Calculated properties

Within LDA (VWN), COSc2 (R-3m, rhombohedral) (ε_biax = -0.8% in the (0001) plane) is found to have a calculated band gap E_g of 0.00 eV.

SiSn (F-43m) (+1% uniaxial strain along [111]) was studied in GW (G0W0@PBE), where its calculated band gap E_g equals 0.75 eV.

CdZnCl2Br2 (Cm) (+3% biaxial strain in the (100) plane) was studied in PBE+D3(BJ), where its calculated band gap E_g equals 2.84 eV.

Mg2N4SiSn (I-4, tetragonal) (ε_biax = -3% in the (001) plane) was studied in HSE06@PBE, where its calculated band gap E_g equals 3.55 eV.

perovskite LaLuO3 (uniaxial strain ∥ [001]: +3%, transverse dimensions constant) was studied in PBE0@PBE, where its calculated band gap E_g equals 7.92 eV. In the lab, LaLuO3 (Pnma) shows an optical gap of 5.6 eV (at an unstated temperature, on a single crystal).

A sheet of Ga4TeSeS2 was studied in HSE06@PBE, where its calculated band gap E_g equals 2.30 eV.

Within r2SCAN meta-GGA, CuSbS2 (R-3m) (remark: doubtful: so small a gap may close between the k-points) is found to have a calculated band gap E_g of 0.09 eV. As measured, CuSbS2 (Pnma) has a band gap of 1.5 eV (direct, p-type).

MgTi4O8 (R-3m) (+1.5% biaxial strain in the (0001) plane) was studied in DFT (PBE), where its calculated band gap E_g equals 0.00 eV.

Within PBE0@PBE, SiCO4 (C2221) is found to have a calculated band gap E_g of 9.06 eV.

Within HSE06@PBE, LaYAl2O6 (R32) is found to have a calculated band gap E_g of 6.55 eV.

InTe (P-6m2) was studied in PBE0, where its calculated band gap E_g equals 1.40 eV. When InTe (I4/mcm) is measured, the band gap is 0.22 eV (polycrystal, optical absorption).

NbPS4 (I-4, tetragonal) (ε_biax = -1% in the (001) plane) was studied in DFT (PBEsol), where its calculated band gap E_g equals 0.00 eV.